compound  symmetry  case  theory  remark  result  expt.
Mg2AuAg  Fm-3m  -  r2SCAN meta-GGA  -  B0 84 GPa  -
RbLiZnSe2  I-4m2  -  mBJ  doubtful  hole effective mass mh* harmonically averaged over directions 0.938 m₀  -
KSbSe2  R-3m  -  PET-OMat-S+D3(BJ) (machine-learned potential)  -  arithmetic mean of the Voigt and Reuss shear moduli 21.93 GPa; Young's modulus E in the Hill approximation 55.23 GPa; second-order elastic constant C11 70.85 GPa; second-order elastic constant C12 18.09 GPa; second-order elastic constant C13 26.32 GPa; second-order elastic constant C33 60.50 GPa  -
Ag2CdGeTeSe3  Cm  -  r2SCAN+SOC  doubtful: it includes the strain energy of another functional's geometry  E_mix (ref. Ag2CdGeTe4 and Ag2CdGeSe4, both I-42m) 6.415 meV per atom  -
CdHgZn2S4  Cm  at 4 GPa  DFT (PBEsol)  -  minimum optical phonon frequency ω_min at the Γ point (imaginary modes negative) 20.01 cm⁻¹  -
CaBiO2Cl  Cmcm  fixed PbBiO2Cl cell  HSE06 hybrid DFT  -  calculated band gap 4.59 eV  -
NaGaPH  P3m1  -  WC  -  calculated direct gap Eg,dir 2.127 eV  -
chromium disilicide  P4/mmm  -  PBEsol+DMFT  not the ground state  max. long-lived d moment (PM state) 1.076 Bohr magnetons; maximum instantaneous local moment of a d shell 2.146 Bohr magnetons; quasiparticle mass enhancement factor m*/mb 2.117  -
LaGaOSe2  Aem2  -  DFT (PBEsol)  doubtful  mean electronic dielectric constant ε∞ 8.361; zero-frequency electronic refractive index (directional average) 2.892  -
SrLiBi  I41md  -  r2SCAN+D3(BJ)  -  calculated direct gap Eg,dir 1.002 eV  -
ZrNiCuAl  F-43m  -  rSCAN  -  average DOS within approximately ±0.2 eV of the Fermi level 0.416 states/eV per atom; ⟨vF⟩ 3.904 10⁵ m/s  -
Mn5Ga  Cmmm  -  DFT (PBEsol)  without LO-TO splitting  highest optical phonon frequency at Γ 320 cm⁻¹  -
cubic perovskite barium zirconate  -  -2% uniaxial deformation along [001]  B3PW91  -  calculated band gap 4.83 eV  unstrained BaZrO3 (Pm-3m): band gap 4.93 eV (powder, diffuse reflectance)
ZnAsS3  C2/m  -  sX-LDA  -  calculated direct gap Eg,dir 2.438 eV  -
Rb2OsO2F4  C2/m  -  DFT (PBEsol)  doubtful  static dielectric constant 8.6  -
MnSnF6  R-3  -  HSE06 hybrid DFT  not the ground state  largest single-site spin moment (m_max) 4.657 Bohr magnetons  -